DFT results

Formula  Space group  experiment  Functional  Remark  Volume per atom [Å^3/atom]
La3Sc3As2S  Cm  -  optB88-vdW  -  25.7
C40 titanium disilicide  P6$_{2}$22, no. 180  TiSi2 (Fddd): volume = 14.14 Å³/atom (diffraction)  HSE06  -  13.9
Hf3Zn2Pb  P4/mmm  -  vdW-DF2  -  21.5
Ca8Pd5AuZn2  Fmm2  -  PBEsol  -  23.6
Co5Cu7  Cmmm  -  r²SCAN  -  11.3
Mn$_{6}$Sn$_{2}$CN  C2/m, no. 12  -  r²SCAN  doubtful  14.0
Ba$_{2}$Sr$_{2}$Ga$_{12}$AlIn$_{3}$  I4mm, no. 107  -  r²SCAN  -  23.4
Ba$_{4}$CuAgAu$_{8}$Sb$_{6}$  I$\bar{4}$2m, no. 121  -  PBEsol  -  24.7
UPTe  I4/mmm, no. 139  volume = 23.85 Å³/atom (diffraction)  SevenNet-l3i5 (machine-learned potential)  -  23.4
Cs$_{2}$K$_{2}$CdAs$_{2}$  R$\bar{3}$m, no. 166  -  HSE06  -  44.1
YScAg4  Cmmm  -  r²SCAN  -  19.9
V$_{4}$ZnC$_{2}$S  P$\bar{6}$m2, no. 187  -  PET-MAD-S 1.6 (machine-learned potential)  -  11.6
ScTaRuFe  F-43m  -  r²SCAN  -  15.2
LiSb3O4Cl2  Amm2  -  r2SCAN+rVV10  -  16.2
ScOBr (scandium oxybromide)  Pmmn, no. 59  volume = 20.36 Å³/atom (293 K, diffraction)  rVV10  -  20.5
inverse perovskite Ba$_{3}$PbO  Pm$\bar{3}$m, no. 221  volume = 32.54 Å³/atom (diffraction)  WC  -  32.1
YPt$_{2}$Sn  P6$_{3}$/mmc, no. 194  -  SevenNet-l3i5 (machine-learned potential)  -  20.6
Fe$_{2}$CoNi$_{5}$  Cmmm, no. 65  -  HSE06  -  11.4
Cs$_{2}$CuMnCl$_{6}$  I4/mmm, no. 139  -  PBEsol  -  25.3
BaSbAs$_{2}$  C2/m, no. 12  -  vdW-DF3-opt2  -  29.6
Zr$_{3}$TiSe$_{2}$Te$_{6}$  P2/m, no. 10  -  r2SCAN+D3(BJ)  -  28.9
Pt$_{2}$Pd$_{8}$Sn  C2/m, no. 12  -  MACE-MPA-0 (machine-learned potential)  -  15.8
Sc$_{3}$In$_{2}$Te$_{6}$  C2/m, no. 12  -  PBEsol  -  30.1
AlGa$_{3}$N$_{2}$PSb  Imm2, no. 44  -  PET-OMat-S (machine-learned potential)  -  17.5